When Si3N4 (amorphous) is measured, the electron mass is 0.5 m_e (film, approximate value). Within GFN1-xTB (tight binding), alpha-silicon nitride (P31c) is found to have a m$_{e}$* of 0.88 m₀.
Within HSE06@PBE, SrBaHf2O6 (#123) (uniaxial strain ∥ [110]: -1.5%) is found to have a calculated band-gap energy of 5.40 eV.
Within LAK, ZrTi2Nb2N5 (R3m) (remark: doubtful: it includes the strain energy of another functional's geometry) is found to have a ΔH$_{f}$ of -1.41 eV per atom.
SnGe$_{2}$O$_{6}$ (C222) was studied in rigid-ion Morse (force field), where its atomic volume equals 19.2 Å^3/atom.
Within PBE+U, Ca$_{5}$Cr$_{2}$BiO$_{10}$ (I4/mmm) is found to have a ΔH$_{f}$ of -2.71 eV per atom.
Within PET-OMat-S (machine-learned potential), BaAg$_{2}$TiTe$_{4}$ (Cmm2) (4 GPa) is found to have an atomic volume of 29.4 Å^3/atom.
Within MACE-MPA-0 (machine-learned potential), titanium orthosilicate (Cmmm) (remark: without LO-TO splitting) is found to have a highest phonon wavenumber at q = 0 (without LO–TO splitting) of 833 cm-1.
HfTi$_{3}$O$_{8}$ (P$\bar{4}$m2) (shear strain of +2.25% between the [110] and [001] directions) was studied in MACE-MPA-0 (machine-learned potential) (remark: doubtful: the cells may differ in a second way, such as a distortion that only some of them made, so their differences needn't come from the stated change), where its strain-induced change in total energy equals 0.699 meV/atom.
When BiPO4 (P21/m) is measured, the volume is 13.44 Å³/atom (diffraction). bismuth phosphate (Cmmm) was studied in GGA-PBEsol, where its atomic volume equals 11.6 Å^3/atom.
A sheet of As4P3I3 (+2% biaxial strain in its plane) was studied in GGA-PBE (remark: doubtful), where its IP equals 5.42 eV.
CuPt-ordered In$_{2}$PAs was studied in PBE+D3, where its ΔH$_{f}$ equals -0.25 eV per atom.
Within LAK, Hf$_{2}$ZrO$_{6}$ (I4/mmm) is found to have a calculated E$_{g}$^dir of 4.360 eV.